Benchmark for SnSO4 (Pnma)

### Volume
| source | value | notes |
|---|---|---|
| HSE06 | 16.36 Å³/atom | calculated |
| rev-vdW-DF2 | 13.69 Å³/atom | calculated |
| PBEsol | 13.89 Å³/atom | calculated |
| HSEsol | 15.05 Å³/atom | calculated |
| r2SCAN | 14.89 Å³/atom | calculated |
| rVV10 | 13.85 Å³/atom | calculated |
| MACE-MPA-0 (machine-learned potential) | 15.66 Å³/atom | calculated |
| LDA | 12.46 Å³/atom | calculated |
| r2SCAN+rVV10 | 13.81 Å³/atom | calculated |
| experiment | 13.87 Å³/atom | diffraction |

### Density
| source | value | notes |
|---|---|---|
| HSE06 | 3.63 g/cm³ | calculated |
| r2SCAN+rVV10 | 4.31 g/cm³ | calculated |
| r2SCAN | 3.99 g/cm³ | calculated |
| rVV10 | 4.292 g/cm³ | calculated |
| PBEsol | 4.279 g/cm³ | calculated |
| rev-vdW-DF2 | 4.342 g/cm³ | calculated |
| HSEsol | 3.95 g/cm³ | calculated |
| experiment | 4.15 g/cm³ | - |
| experiment | 4.21 g/cm³ | experimental, not X-ray |
| experiment | 4.18 g/cm³ | 293 K |

### Formation energy
| source | value | notes |
|---|---|---|
| HSE06 | -1.397 eV/atom | calculated |
| HSEsol | -1.471 eV/atom | calculated |
| r2SCAN+rVV10 | -1.516 eV/atom | calculated |
| r2SCAN | -1.464 eV/atom | calculated |
| MACE-MPA-0 (machine-learned potential) | -1.55 eV/atom | calculated |
| PBEsol | -1.456 eV/atom | calculated |
| rev-vdW-DF2 | -1.534 eV/atom | calculated |
| experiment | -887 kJ/mol, or -1.532 eV/atom | formation enthalpy, 298.15 K |
| experiment | -887 kJ/mol, or -1.53 eV/atom | formation enthalpy |